First-principles data

compound & space group & case & lab value & functional & V/N [Å³ per atom] \\
\hline
ordered Al$_{0.75}$Ga$_{0.25}$Sb & P$\bar{4}$3m & external pressure of 1.5 GPa & - & PET-OMat-S (machine-learned potential) & 29.3 \\
WSSe & P$\bar{6}$m2 & - & - & SevenNet-l3i5+D3(BJ) (machine-learned potential) & 18.5 \\
Na2TaNbO6 & R3 & +2% biaxial strain in the (0001) plane & - & PBE & 13.6 \\
indium antimonide (InSb) & P4/nmm & - & InSb (F-43m): volume 33.85 Å³/atom (diffraction) & PBE+D3(BJ) & 27.6 \\